DFT results

LaScNi2Al2 (space group P-3m1) / SOGGA / mean atomic volume: 18.2 Å3/atom
epsilon-Bi₂O₃, -3% (100) biaxial strain / GGA-PBEsol / mean atomic volume: 17.1 Å3/atom; vs expt.: unstrained Bi2O3 (Pccn): volume 17.62 Å³/atom (293 K, diffraction)